First-principles data

When HfZrN2 [P-6m2] (-1.5% biaxial strain in the (0001) plane) is calculated with r2SCAN meta-GGA, the near-Fermi-level density of states (DOS, window half-width ≈ 0.4 eV) is 0.263 states/eV per atom.
We ran DFT (PBEsol) on orthorhombic ordered Hf$_{0.25}$Ti$_{0.75}$O$_{2}$ [C222, #21] (+3% biaxial strain in the (100) plane, other dimensions held) and found that its average nearest-neighbor distance ⟨d$_{NN}$⟩ is 1.979 angstrom, its shortest O–neighbor distance in the first coordination shell is 1.950 angstrom and its longest center-to-vertex distance in the O coordination polyhedron is 2.119 angstrom.
We ran DFT (PBEsol) on cubic AlRuZrMg [F-43m, #216] and found that its near-Fermi-level density of states (DOS, window half-width ≈ 0.2 eV) is 0.743 states/eV per atom and its mean Fermi speed is 3.389 10⁵ m/s.
We ran MACE-MPA-0 (machine-learned potential) on cubic ZrHfLaKO$_{6}$ [F-43m, #216] (remark: without LO-TO splitting) and found that its top zone-centre optical mode is 831 cm-1.
We ran optB88-vdW on L12 TiPt3 [Pm-3m] and found that its mean atomic volume is 15 Å³ per atom. In experiments on TiPt3 (Pm-3m), the volume is 14.80 Å³/atom (diffraction).
We ran DFT (PBE) on a 2D form of TiSTe (+2% uniaxial strain along a shortest lattice vector) (remark: doubtful) and found that its near-Fermi-level density of states (DOS, window half-width ≈ 0.2 eV) is 0.328 states/eV per atom.
We ran PBE+U on monoclinic CoK$_{2}$F$_{5}$ [C2/m, #12] and found that its largest atomic spin magnetic moment is 3.230 μB.
We ran PET-OMat-S (machine-learned potential) on ZnAl2SiN4 [Pm] and found that its E$_{form}$ is -1.1 eV atom⁻¹.